With BEEF-vdW, we obtain for ordered SrZn1.5Cd2.5 (P-4m2, no. 115) a cell volume per atom of 26.2 A^3/atom.
Calculations on CaO8P2Si (C2/c, no. 15) with MACE-MPA-0+D3(BJ) (machine-learned potential) yield a cell volume per atom of 11.1 A^3/atom.
With PET-OMat-S (machine-learned potential), we obtain for In2Li3 (R-3m, no. 166) (-1% biaxial strain parallel to (0001)) a cell volume per atom of 18.7 A^3/atom. Experimentally, unstrained In2Li3 (R-3m) has a volume of 19.18 Å³/atom (diffraction).
With r2SCAN-L, we obtain for Y2Sc2O (P4/mmm) (at 2 GPa) a cell volume per atom of 21.1 A^3/atom.
Calculations on Hf3N8Si3 (R3, no. 146) with PBEsol yield a cell volume per atom of 11.5 A^3/atom.
Calculations on Cr8Ru (I4/mmm, no. 139) (+3% biaxial strain parallel to (001)) with PBEsol yield a cell volume per atom of 11.9 A^3/atom.
With r2SCAN+D4, we obtain for C17H22B10 (P-1, no. 2) (remark: doubtful: the cell isn't fully relaxed) a cell volume per atom of 9.1 A^3/atom. As measured, it has a volume of 9.63 Å³/atom (293 K, diffraction).
With r²SCAN, we obtain for BaCuSn2 (Cmcm, no. 63) a cell volume per atom of 27.4 A^3/atom.
With MACE-MPA-0 (machine-learned potential), we obtain for Co4Fe2Ni3Pt (P4mm, no. 99) (remark: doubtful: it relaxed to a cell whose proportions differ from the given one's by over 8%) a cell volume per atom of 11.8 A^3/atom.
Calculations on PtSe6SnTi (P3m1, no. 156) (+2% axial strain in the [1-100] direction) with LDA yield a cell volume per atom of 22.1 A^3/atom.
With EAM (force field), we obtain for Co6NiPt (C2/m, no. 12) a cell volume per atom of 11.4 A^3/atom.
With PET-OMat-S (machine-learned potential), we obtain for Ti4Al2Sn5Ge (Cm) a cell volume per atom of 19.5 A^3/atom.
Calculations on SrCl2 (P-3m1) with HSE06+D3 yield a cell volume per atom of 32.6 A^3/atom. As measured, SrCl2 (Fm-3m) has a volume of 28.23 Å³/atom (diffraction).
Calculations on C4Ta3Zr (C2/m, no. 12) (-0.8% axial strain in the [100] direction) with PET-OMAD-S (machine-learned potential) yield a cell volume per atom of 11.3 A^3/atom.
With MACE-MPA-0 (machine-learned potential), we obtain for Ag3In2 (P-3m1, no. 164) a cell volume per atom of 22.1 A^3/atom.
Calculations on C4CoHgN4Se4 (I-4, no. 82) (+0.8% biaxial strain parallel to (001)) with PET-OMat-S+D3(BJ) (machine-learned potential) (remark: doubtful: it relaxed to a cell whose proportions differ from the given one's by over 8%) yield a cell volume per atom of 21.1 A^3/atom. Experiment gives unstrained C4CoHgN4Se4 (I-4) a volume of 21.00 Å³/atom (213 K, diffraction).
Calculations on GaAl3P2Sb2 (Cm) (+1% biaxial strain in the (001) plane) with PET-OMat-S (machine-learned potential) yield a cell volume per atom of 25.5 A^3/atom.
With PBEsol, we obtain for O8S2ScTl (P-3m1, no. 164) a cell volume per atom of 15.7 A^3/atom.
Calculations on O9Sr3Ti2Zr (Cmmm, no. 65) (pressurized to 6 GPa) with PBEsol yield a cell volume per atom of 12.2 A^3/atom.
With PET-OMat-S (machine-learned potential), we obtain for MAX-phase niobium gallium carbide a cell volume per atom of 14.8 A^3/atom.
Calculations on Ag5Zn3 (Amm2, no. 38) with PBEsol yield a cell volume per atom of 15.6 A^3/atom.
Calculations on AlAuSc (P-62c, no. 190) with r²SCAN yield a cell volume per atom of 18.4 A^3/atom.
With PBEsol, we obtain for MoO6TaV2 (R3, no. 146) (-0.8% biaxial strain parallel to (0001)) a cell volume per atom of 10.2 A^3/atom.
Calculations on CoNi4PtW6 (Amm2, no. 38) (-4.5% biaxial strain parallel to (100)) with OFR2 yield a cell volume per atom of 12.6 A^3/atom.